Simulation summary

Q: What does r2SCAN+D3(BJ)-ATM give for Zn₂PS₄ (I4̄2m)?
A: The V/N is 20 Å³/atom.

Task: estimate the LDA result for ZnCa₂Sr (P4mm).
Answer: V/N 32 Å³/atom

Task: estimate the r²SCAN result for MoAs2 (C2/m) (+1.6% biaxial strain in the (001) plane).
Answer: V/N 17 Å³/atom
Experimentally, unstrained MoAs2 (C2) has a volume of 16.77 Å³/atom (diffraction).

Task: estimate the GGA-PBEsol result for SnCdCu₂S₂Se₂ (Fmm2).
Answer: V/N 22 Å³/atom

Task: estimate the BEEF-vdW result for Al₅Co₄Nb (P4/mmm).
Answer: V/N 13 Å³/atom

Task: estimate the r²SCAN result for TaNb2W2Mo (Cmmm).
Answer: V/N 17 Å³/atom

Task: estimate the WC result for RhAgRb₂F₆ (Fm3̄m).
Answer: V/N 16 Å³/atom

Q: What does EAM (force field) give for AgAu₅ (P4/mmm)?
A: The V/N is 17 Å³/atom.